r2SCAN run on Sc3CoGa3Ge2 (space group P-62m) finished: a-axis length = 6.634 angstrom, c-axis lattice parameter = 3.941 angstrom, density = 6.061 g/cm³, mean nearest-neighbour (NN) spacing = 2.574 angstrom
PBEsol run on MgSnSb2 (space group I-42d) finished: a-axis length = 6.544 angstrom, c-axis lattice parameter = 12.86 angstrom, density = 4.662 g/cm³, mean nearest-neighbour (NN) spacing = 2.815 angstrom
r2SCAN run on Y₃Sc₃RhPbSi (space group P6̄), -1.2% biaxial strain in the (0001) plane finished: a-axis length = 7.607 angstrom, c-axis lattice parameter = 4.270 angstrom, density = 5.741 g/cm³, mean nearest-neighbour (NN) spacing = 2.922 angstrom, d_min(Sc–first shell) = 2.788 angstrom, maximum first-shell Sc–neighbour separation r_max = 3.547 angstrom
r2SCAN run on LaY₂RhPd₂Al₃ (space group Amm2) finished: a-axis length = 4.099 angstrom, cell length b = 12.35 angstrom, c-axis lattice parameter = 7.242 angstrom, density = 6.461 g/cm³, mean nearest-neighbour (NN) spacing = 2.759 angstrom, d_min(La–first shell) = 3.000 angstrom
r2SCAN+rVV10 run on C₆H₈Cl₂N₂Ni (space group P2/c), at 4.5 GPa finished: a-axis length = 6.358 angstrom, cell length b = 9.866 angstrom, c-axis lattice parameter = 6.244 angstrom, density = 2.270 g/cm³, mean nearest-neighbour (NN) spacing = 1.248 angstrom, d_min(Cl–first shell) = 2.125 angstrom
HSE06 run on Rb₂TiWN₄ (space group I4̄), -1% biaxial strain in the (001) plane finished: a-axis length = 5.864 angstrom, c-axis lattice parameter = 8.590 angstrom, density = 5.157 g/cm³, mean nearest-neighbour (NN) spacing = 2.162 angstrom, d_min(W–first shell) = 1.850 angstrom, maximum first-shell W–neighbour separation r_max = 1.850 angstrom
r2SCAN run on Mg₂Y₃Sn (space group P3̄m1), +1.2% biaxial strain in the (0001) plane finished: a-axis length = 5.384 angstrom, c-axis lattice parameter = 6.519 angstrom, density = 4.404 g/cm³, mean nearest-neighbour (NN) spacing = 3.191 angstrom, d_min(Y–first shell) = 3.160 angstrom, maximum first-shell Y–neighbour separation r_max = 3.825 angstrom
HSE06+D3 run on C4H12Br6O4Ta2 (space group P-1) finished: a-axis length = 6.647 angstrom, cell length b = 7.257 angstrom, c-axis lattice parameter = 9.511 angstrom, density = 3.720 g/cm³, mean nearest-neighbour (NN) spacing = 1.492 angstrom [experiment: a = 6.51, b = 7.174, c = 9.206 Å (100 K, X-ray diffraction, on the paper's own axes)]
HSE06 run on Ba2Cu2Cd2Te5 (space group P1), at 1.5 GPa finished: a-axis length = 7.744 angstrom, cell length b = 9.150 angstrom, c-axis lattice parameter = 10.90 angstrom, density = 6.204 g/cm³, mean nearest-neighbour (NN) spacing = 2.794 angstrom, d_min(Cd–first shell) = 2.757 angstrom
r2SCAN run on Ba₂Au₃In₄Ga (space group P4̄m2) finished: a-axis length = 4.863 angstrom, c-axis lattice parameter = 11.15 angstrom, density = 8.782 g/cm³, mean nearest-neighbour (NN) spacing = 2.953 angstrom, d_min(In–first shell) = 2.748 angstrom, maximum first-shell In–neighbour separation r_max = 2.819 angstrom
PBEsol run on willemite-II Si₃N₄ (space group I4̄3d) finished: a-axis length = 6.457 angstrom, density = 3.462 g/cm³, mean nearest-neighbour (NN) spacing = 1.748 angstrom, d_min(Si–first shell) = 1.748 angstrom, maximum first-shell Si–neighbour separation r_max = 1.748 angstrom [experiment: Si3N4 (hexagonal): density 3180 kg/m³, or 3.18 g/cm³]
HSE06 run on MgZn₆S₆Se (space group R3m), at 1 GPa finished: a-axis length = 3.868 angstrom, c-axis lattice parameter = 66.45 angstrom, density = 3.981 g/cm³, mean nearest-neighbour (NN) spacing = 2.352 angstrom, d_min(Mg–first shell) = 2.395 angstrom, maximum first-shell Mg–neighbour separation r_max = 2.442 angstrom
HSE06 run on Zn₄SeTe₂S (space group Cm), +0.8% uniaxial strain along [001] finished: a-axis length = 15.36 angstrom, cell length b = 4.130 angstrom, c-axis lattice parameter = 7.202 angstrom, density = 5.169 g/cm³, mean nearest-neighbour (NN) spacing = 2.475 angstrom, d_min(Zn–first shell) = 2.370 angstrom
r2SCAN run on Sc₃AsSeS (space group Imm2), -1.5% biaxial strain in the (001) plane finished: a-axis length = 3.748 angstrom, cell length b = 5.300 angstrom, c-axis lattice parameter = 11.57 angstrom, density = 4.636 g/cm³, mean nearest-neighbour (NN) spacing = 2.632 angstrom, d_min(Sc–first shell) = 2.604 angstrom
r2SCAN run on bixbyite In₂O₃ (space group Ia3̄), -1.5% biaxial strain in the (111) plane finished: a-axis length = 10.13 angstrom, density = 7.103 g/cm³, mean nearest-neighbour (NN) spacing = 2.129 angstrom, d_min(In–first shell) = 2.109 angstrom, maximum first-shell In–neighbour separation r_max = 2.265 angstrom, strain along the (111) plane normal = 1.500 % [experiment: unstrained In2O3 (cubic, Ia-3): a = 10.14 Å, density 7.18 g/cm³ (298 K)]
r2SCAN run on Lu₆In₂O (space group Fm3̄m) finished: a-axis length = 9.411 angstrom, density = 10.32 g/cm³, mean nearest-neighbour (NN) spacing = 2.565 angstrom